| Crystal | Symmetry | Case | Method | Remark | Result | measured |
|---|---|---|---|---|---|---|
| MnHf3N(110) surface | Cmcm | 6.2 Å slab | PBEsol | - | workfunction 3.44 eV | - |
| Al8Mn4La | I4/mmm | - | PBEsol+DMFT | not the ground state | largest local d moment surviving at long times in the paramagnet 1.926 μB; largest instantaneous d-shell magnetic moment 2.619 μB | - |
| Pd2Ni | Immm | (110) surface, 10.8 Å film | SOGGA | - | electronic DOS in a window of about ±0.2 eV centered on the Fermi energy 1.661 states/eV per atom; DOS spin polarization near EF -76.83 %; largest local spin magnetic moment μ_spin 0.948 μB | - |
| Sc2Mn3Ge | P63/mmc | (10-10) surface, 4.2 Å film | PBEsol | - | surface energy 2.06 J m-2 | - |
| CdInSbSe | R3m | (11-20) surface, 9.0 Å film | HSE06 | - | surface energy 0.32 J m-2 | - |
| CdIn7Se8 | Pm | middle pair | PBEsol+D3 | doubtful: it includes the strain energy of another functional's geometry | pair association energy (negative favors association) 0.213 eV | - |
| La3Y2ScTe6 | C2/m | - | LDA | - | electronic DOS in a window of about ±0.4 eV centered on the Fermi energy 0.634 states/eV per atom | - |
| L12-ordered PtFe3 | - | - | MS1 | - | electronic DOS in a window of about ±0.4 eV centered on the Fermi energy 0.933 states/eV per atom; DOS spin polarization near EF -59.21 %; largest local spin magnetic moment μ_spin 2.869 μB | ordered moment = 2.7 μB (for Fe) |
| La4Mg3 | Cmmm | Al substitutional on Mg, 1-in-12 replacement | r2SCAN | - | electronic DOS in a window of about ±0.4 eV centered on the Fermi energy 1.267 states/eV per atom | - |
| Ga3Ni4Ge | R3 | neutral vacant Ge site, 32 atoms per supercell | r2SCAN | - | electronic DOS in a window of about ±0.4 eV centered on the Fermi energy 0.396 states/eV per atom | - |
| CdHg2S3 | I-4m2 | neutral Hg vacancy, 30-atom cell | r²SCAN+D3(BJ) | doubtful: the moment doesn't fit the electron count, so bands are partly filled on this k-mesh | net μ_spin per cell 0.862 μB; largest local spin magnetic moment μ_spin 0.076 μB | - |
| In3AlN4 | Pmn21 | neutral In-on-Al antisite, 32-atom cell | r2SCAN | - | theoretical largest Eg near the Fermi energy 0.592 eV; theoretical E_LUMO − E_HOMO 0.592 eV | - |
| PtSnO4(110) surface | I4_1md | 11.6 Å slab | LDA | doubtful: the gap is so narrow that the bands may be crossed or inverted | theoretical smallest direct gap 0.127 eV | - |
| tellurium (Te) | Pm-3m | (001) facet, 9.5 Å slab | r2SCAN | - | average nearest-neighbor distance ⟨dNN⟩ 3.033 angstrom; z_max − z_min of the slab's atomic positions 6.066 angstrom; minimum nearest-neighbour distance 3.033 angstrom | - |
| Ti6Co5Ni3Zn2 | Pm | - | PBEsol | - | volume per atom 12.4 Å3/atom | - |
| Cu3Pt2 | C2/m | Zn substitutional on Pt, 1-in-12 replacement | r2SCAN | - | electronic DOS in a window of about ±0.4 eV centered on the Fermi energy 0.490 states/eV per atom | - |